{"compound": "LiO4Br", "system": "sulfur substitutional on bromine (S_Br) in a sheet, 1/4 substitution", "method": "DFT-PBEsol", "lattice parameter a [Å]": 4.380, "geometric thickness (center to center of the outermost atoms) [Å]": 1.907, "mean dopant-site bond length (CN = 4) [Å]": 1.481, "areal strain based on area per atom [%]": -1.239}
{"compound": "shandite-type Ni3Sn2S2", "method": "DFT-PBEsol", "lattice parameter a [Å]": 5.421, "c [Å]": 13.04, "lab value": "a = 5.459, c = 13.169 Å (diffraction)"}
{"compound": "WMoSTe3", "space_group": "P3m1", "system": "bromine substitutional on sulfur (Br_S), 1/4 substitution", "method": "rev-vdW-DF2", "lattice parameter a [Å]": 3.464, "c [Å]": 13.71, "mean dopant-site bond length (CN = 3) [Å]": 2.665, "per-atom volume change ΔV/V0 [%]": 2.069}
{"compound": "Cd3SeTe2", "space_group": "P31m", "system": "arsenic substitutional on tellurium (As_Te) (site 1 of 2), 8.33% As doping", "method": "DFT-r2SCAN", "lattice parameter a [Å]": 7.806, "c [Å]": 7.438, "mean dopant-site bond length (CN = 4) [Å]": 2.598, "per-atom volume change ΔV/V0 [%]": -1.405}
{"compound": "copper tantalum selenide (Cu3TaSe4)", "space_group": "P-43m", "system": "sulfur substitutional on selenium (S_Se), 1/16 substitution", "method": "DFT-PBEsol", "lattice parameter a [Å]": 5.584, "mean dopant-site bond length (CN = 4) [Å]": 2.310, "per-atom volume change ΔV/V0 [%]": -0.533}
{"compound": "spinel MgRh2O4", "system": "antimony substitutional on magnesium (Sb_Mg), 1/4 substitution", "method": "DFT-PBEsol", "lattice parameter a [Å]": 8.665, "mean dopant-site bond length (CN = 4) [Å]": 2.147, "per-atom volume change ΔV/V0 [%]": 3.628}
{"compound": "antifluorite diberyllium carbide", "system": "nitrogen substitutional on carbon (N_C), 1/8 substitution", "method": "DFT-r2SCAN", "lattice parameter a [Å]": 4.327, "mean dopant-site bond length (CN = 8) [Å]": 1.922, "per-atom volume change ΔV/V0 [%]": -0.065}
{"compound": "θ-Al2Cu", "space_group": "I4/mcm", "method": "DFT-r2SCAN", "lattice parameter a [Å]": 5.988, "c [Å]": 4.812, "lab value": "a = 6.063, c = 4.872 Å (CuAl2 type (tI12))"}
{"compound": "Hf2ZrTiSe8", "space_group": "P-3m1", "system": "bismuth substitutional on selenium (Bi_Se) (site 3 of 4), 3.12% Bi doping", "method": "r2SCAN+D3(BJ)", "lattice parameter a [Å]": 3.702, "c [Å]": 24.83, "mean dopant-site bond length (CN = 3) [Å]": 3.042, "per-atom volume change ΔV/V0 [%]": 0.637}
{"compound": "Cd2ZnTe3", "space_group": "I-4m2", "method": "DFT-PBEsol", "lattice parameter a [Å]": 4.467, "c [Å]": 19.09, "density ρ [g/cc]": 5.868, "average distance from each atom to its closest neighbor [Å]": 2.720, "closest atom–atom distance [Å]": 2.653}
{"compound": "lithium tetrathiophosphate (Li3PS4)", "space_group": "I-42m", "method": "DFT-PBE", "lattice parameter a [Å]": 5.594, "c [Å]": 10.22, "density ρ [g/cc]": 1.869, "average distance from each atom to its closest neighbor [Å]": 2.218, "mean shortest distance from S to any other atom [Å]": 2.070}
{"compound": "Ge3Si7", "space_group": "Cm", "system": "tin substitutional on germanium (Sn_Ge) (site 1 of 3), 1/9 substitution", "method": "DFT-PBEsol", "lattice parameter a [Å]": 6.783, "b [Å]": 3.917, "c [Å]": 16.13, "mean dopant-site bond length (CN = 4) [Å]": 2.548, "per-atom volume change ΔV/V0 [%]": 1.534}
{"compound": "TaWN2", "space_group": "Pmm2", "method": "DFT-PBEsol", "lattice parameter a [Å]": 2.862, "b [Å]": 2.888, "c [Å]": 4.996}
{"compound": "Ga5AlP5As", "space_group": "Pm", "system": "lead substitutional on gallium (Pb_Ga) (site 2 of 5), 20% Pb doping", "method": "DFT (LDA)", "lattice parameter a [Å]": 6.787, "b [Å]": 3.883, "c [Å]": 9.784, "mean dopant-site bond length (CN = 4) [Å]": 2.663, "per-atom volume change ΔV/V0 [%]": 6.866}
{"compound": "pyrophanite (MnTiO3)", "space_group": "R-3", "system": "Sb substituting for Ti, 1 in 8", "method": "DFT-PBE", "lattice parameter a [Å]": 5.195, "c [Å]": 14.35, "mean dopant-site bond length (CN = 6) [Å]": 2.148, "per-atom volume change ΔV/V0 [%]": 2.208}
{"compound": "AlBP2", "space_group": "R3m", "system": "germanium substitutional on boron (Ge_B), 1/7 substitution", "method": "DFT-PBEsol", "lattice parameter a [Å]": 3.565, "c [Å]": 17.94, "mean dopant-site bond length (CN = 4) [Å]": 2.422, "per-atom volume change ΔV/V0 [%]": 3.680}
{"compound": "In6Ga2Se5S3", "space_group": "Pm", "system": "bromine substitutional on selenium (Br_Se) (site 1 of 5), 20% Br doping", "method": "PBE+D3(BJ)", "lattice parameter a [Å]": 6.802, "b [Å]": 3.909, "c [Å]": 16.39, "mean dopant-site bond length (CN = 3) [Å]": 2.812, "per-atom volume change ΔV/V0 [%]": 1.042}
{"compound": "Li9Al4", "space_group": "P-1", "method": "DFT-PBE", "lattice parameter a [Å]": 4.471, "b [Å]": 5.384, "c [Å]": 9.602, "density ρ [g/cc]": 1.304, "average distance from each atom to its closest neighbor [Å]": 2.698, "closest atom–atom distance [Å]": 2.687}
{"compound": "calcite-type indium(III) borate", "method": "DFT-PBE", "lattice parameter a [Å]": 4.891, "c [Å]": 15.75, "lab value": "a = 4.823, c = 15.456 Å (calcite type)"}
{"compound": "CaZn5", "space_group": "P6/mmm", "system": "aluminum substitutional on zinc (Al_Zn) (6-fold site), 3.33% Al doping", "method": "DFT-PBEsol", "lattice parameter a [Å]": 5.299, "c [Å]": 4.156, "mean dopant-site bond length (CN = 6) [Å]": 2.600, "per-atom volume change ΔV/V0 [%]": 0.443}
{"compound": "Al4PAs3", "space_group": "Pmm2", "system": "Pb substituting for Al (next to 4 As), 12.5% Pb", "method": "DFT-r2SCAN", "lattice parameter a [Å]": 4.025, "b [Å]": 8.111, "c [Å]": 5.715, "mean dopant-site bond length (CN = 4) [Å]": 2.758, "per-atom volume change ΔV/V0 [%]": 4.888}
{"compound": "AlCu", "space_group": "P4/mmm", "system": "nickel substitutional on aluminum (Ni_Al), 1/16 substitution", "method": "DFT-PBE", "lattice parameter a [Å]": 2.870, "c [Å]": 3.218, "mean dopant-site bond length (CN = 12) [Å]": 2.653, "per-atom volume change ΔV/V0 [%]": -2.097}
{"compound": "YGe2SbTe5", "space_group": "P3m1", "method": "rev-vdW-DF2", "lattice parameter a [Å]": 4.276, "c [Å]": 17.22}
{"compound": "sillimanite (Al2SiO5)", "space_group": "Pnma", "system": "Zn substituting for Al (6-fold site), 1 in 8", "method": "DFT-r2SCAN", "lattice parameter a [Å]": 7.752, "b [Å]": 5.802, "c [Å]": 7.534, "mean dopant-site bond length (CN = 6) [Å]": 2.028, "per-atom volume change ΔV/V0 [%]": 2.160}
{"compound": "cubic perovskite strontium tin oxide", "method": "DFT-r2SCAN", "lattice parameter a [Å]": 4.067, "density ρ [g/cc]": 6.278, "average distance from each atom to its closest neighbor [Å]": 2.202, "mean Sr–neighbor distance (12 nearest neighbors) [Å]": 2.876, "lab value": "SrSnO3 (perovskite, Pnma): density 6.434 g/cm³ (from unit-cell volume)"}
{"compound": "R8 Ge", "space_group": "R-3", "system": "Sn substituting for Ge (site 1 of 2), 3.12% Sn", "method": "DFT-PBEsol", "lattice parameter a [Å]": 9.915, "c [Å]": 5.881, "mean dopant-site bond length (CN = 4) [Å]": 2.647, "per-atom volume change ΔV/V0 [%]": 1.378}
{"compound": "iron palladium (FePd)", "space_group": "R-3m", "method": "DFT-PBE", "lattice parameter a [Å]": 2.727, "c [Å]": 13.04, "density ρ [g/cc]": 9.627, "average distance from each atom to its closest neighbor [Å]": 2.684, "closest atom–atom distance [Å]": 2.684}
{"compound": "Be3ZnO4", "space_group": "Amm2", "method": "DFT-PBE", "lattice parameter a [Å]": 2.799, "b [Å]": 6.794, "c [Å]": 7.273, "density ρ [g/cc]": 3.756, "average distance from each atom to its closest neighbor [Å]": 1.669, "closest atom–atom distance [Å]": 1.592}
{"compound": "Al3PAs2", "space_group": "P3m1", "system": "tin substitutional on aluminum (Sn_Al) (next to 3 As and 1 P), 8.33% Sn doping", "method": "DFT-PBEsol", "lattice parameter a [Å]": 3.993, "c [Å]": 9.750, "mean dopant-site bond length (CN = 4) [Å]": 2.602, "per-atom volume change ΔV/V0 [%]": 1.641}
{"compound": "zinc monoselenide (ZnSe)", "space_group": "I-4m2", "system": "bismuth substitutional on selenium (Bi_Se), -1% (001) epitaxial strain, dopant fraction 1/16", "method": "DFT-PBE", "lattice parameter a [Å]": 4.012, "c [Å]": 5.877, "mean dopant-site bond length (CN = 4) [Å]": 2.640, "per-atom volume change ΔV/V0 [%]": 1.557}
{"compound": "Sn3Ge9Si4", "space_group": "P3m1", "method": "DFT-PBEsol", "lattice parameter a [Å]": 4.083, "c [Å]": 26.80}
{"compound": "TiTaC2", "space_group": "R-3m", "method": "DFT-PBEsol", "lattice parameter a [Å]": 3.095, "c [Å]": 15.11, "density ρ [g/cc]": 10.05, "average distance from each atom to its closest neighbor [Å]": 2.179, "closest atom–atom distance [Å]": 2.173}